DFT results

Formula  Space group  System  expt.  Method  Remark  Result
Ca2HfZrSb3P  Pm  -  -  PBEsol  -  E_f -0.89 eV atom⁻¹
2H-Ge  -  -  -  vdW-DF3-opt2  -  lowest optical phonon frequency at Γ (imaginary shown as negative) 36.87 cm-1
ordered In₀.₆Al₀.₄P₀.₄As₀.₆  Imm2, orthorhombic  -  -  r2SCAN  -  effective mass of electrons 0.09 mₑ
Br₂Cl₂K₂O₂Os  Fmmm, orthorhombic  -  -  r2SCAN  doubtful  reciprocal of the direction-averaged inverse hole effective mass 2.002 mₑ
Cl₂Pb₃S₂  C2/m, monoclinic  -  -  mBEEF  -  reciprocal of the direction-averaged inverse hole effective mass 0.412 mₑ
HfO₄Si  I4̄m2, tetragonal  -  -  r2SCAN  -  computed minimum vertical band gap 5.374 eV
zinc-blende CdS  -  under +4.5% shear between [110] and [001]  unstrained CdS (zincblende, F-43m): band gap 2.4 eV (300 K, direct)  HSE06  -  computed E_gap 1.80 eV
ordered NbSe₀.₇₅S₀.₂₅  P6̄m2, hexagonal  under an applied pressure of 15 GPa  -  r2SCAN  doubtful: the average over energy may be far from the value at the Fermi level itself, and can even change the other way  density of states within about 0.2 eV of the Fermi energy 0.473 states/eV per atom
Al₂Ga₅P₃Sb₄  R3m, rhombohedral  biaxially strained by -3% in the (0001) plane  -  r2SCAN  -  E_strained − E_unstrained 21.77 meV per atom; mean in-plane stress (negative in compression) -4.853 GPa
strontium zinc oxide (SrZnO₂)  Pnma, orthorhombic  -  volume 13.90 Å³/atom (diffraction)  PBEsol+D3(BJ)  doubtful: this method may have relaxed the cell to another structure than the given one  volume per atom 12.7 Å^3/atom
Cd₆S₄SeTe  Cm, monoclinic  -  -  r2SCAN  -  E_f -0.76 eV atom⁻¹
calcium zinc oxide (Ca₄ZnO₅)  I4, tetragonal  -  -  rigid-ion Morse (force field)  -  volume per atom 12.8 Å^3/atom
IrSnTe4  C2/m  +4.5% uniaxial strain along [001]  -  LDA  -  density of states within about 0.2 eV of the Fermi energy 0.452 states/eV per atom; E_strained − E_unstrained 14.04 meV per atom; longitudinal stress in uniaxial tension (+) or compression (−) 3.528 GPa
ordered In₀.₃₇₅Ga₀.₆₂₅N  P3m1, trigonal  -  -  PBEsol  -  transverse sound velocity vt of the polycrystalline aggregate 3.446 km s⁻¹; θD from elastic constants 488.7 K
F₅LiORb₂Zr  I4mm, tetragonal  -  -  r2SCAN+D3(BJ)-ATM  doubtful  effective mass of electrons 7.19 mₑ
intermetallic MnNiPtAl  F4̄3m, cubic  -  -  r2SCAN  -  lowest optical phonon frequency at Γ (imaginary shown as negative) 139.3 cm-1
calcium gallium aluminum sulfide (CaGaAlS₄)  P4/nbm, tetragonal  -  -  PBEsol  -  E_f -1.29 eV atom⁻¹
intermetallic CoRh₂In  Fm3̄m, cubic  -  -  PBEsol  -  E_f -0.04 eV atom⁻¹
intermetallic Sc₃Au₂Sn₃  P6̄2m, hexagonal  -  -  HSE06  -  density of states within about 0.2 eV of the Fermi energy 0.497 states/eV per atom
intermetallic ScTi₅  P6̄2m, hexagonal  -  -  r2SCAN  -  volume per atom 18.3 Å^3/atom
intermetallic Zr₂MoAu  Fm3̄m, cubic  -  -  MS-B86bl  -  volume per atom 19.0 Å^3/atom
ramsdellite TiO2  Pnma  -  TiO2 (rutile, P42/mnm): highest zone-centre phonon 24.78 THz (B2g mode, Raman scattering)  PBEsol  without LO-TO splitting  highest phonon wavenumber at q = 0 (without LO–TO splitting) 837 cm-1
Mg₃STe₂  Cc, monoclinic  -  -  r2SCAN  -  average distance from Te to its 4 nearest neighbors 2.787 Å; average distance from S to its 4 nearest neighbors 2.486 Å
ordered HgS₀.₅Se₀.₅  I4₁/amd, tetragonal  under an applied pressure of 2 GPa  -  r2SCAN  without LO-TO splitting  highest phonon wavenumber at q = 0 (without LO–TO splitting) 232 cm-1